Simulation summary

## Ru3NiGa2 (space group P-3m1)
PBEsol results
formation energy from the elements: -0.13 eV atom⁻¹

## CaCd2S3 (space group C2/m)
PET-OMat-S (machine-learned potential) results
formation energy from the elements: -1.05 eV atom⁻¹

## Ir2AlIn (space group P-3m1)
r2SCAN results
formation energy from the elements: -0.54 eV atom⁻¹

## ordered In1.5Al1.5N2As (space group P3m1)
PET-OMat-S (machine-learned potential) results
formation energy from the elements: -0.24 eV atom⁻¹

## VRu2Zn (space group Fm-3m)
PBEsol results
formation energy from the elements: -0.20 eV atom⁻¹

## BaZn2O3 (space group Immm)
HSE06 results
formation energy from the elements: -1.88 eV atom⁻¹

## Ag7Cu (space group Fm-3m)
r2SCAN results
formation energy from the elements: 0.05 eV atom⁻¹

## Ta2Mo3 (space group I4/mmm)
mBEEF results
formation energy from the elements: -0.20 eV atom⁻¹

## TbTeF (space group P4/nmm)
PBEsol results
formation energy from the elements: -2.55 eV atom⁻¹

## Nb4Mn4Ni4GaSi3 (space group P-43m)
MACE-MPA-0 (machine-learned potential) results
formation energy from the elements: -0.24 eV atom⁻¹

## TiSn2 (space group Fddd)
LDA results
remark: doubtful: it includes the strain energy of another functional's geometry
formation energy from the elements: -0.30 eV atom⁻¹

## MoRu4Al3 (space group Cmmm), ordering with Cmmm symmetry, 42% of pairs unlike
PET-MAD-S 1.6 (machine-learned potential) results
formation energy from the elements: -0.59 eV atom⁻¹

## Hg5S2Se2Te (space group C2/m)
r2SCAN results
formation energy from the elements: -0.10 eV atom⁻¹

## B6Bi (space group R-3m)
r2SCAN results
formation energy from the elements: 0.16 eV atom⁻¹

## IrGe (space group P6_3/mmc)
LDA results
formation energy from the elements: -0.27 eV atom⁻¹
measured: IrGe (Pnma): formation enthalpy = -66.2 kJ/mol (by direct synthesis calorimetry)

## AuHg2InS4 (space group Cm)
PBEsol results
formation energy from the elements: -0.22 eV atom⁻¹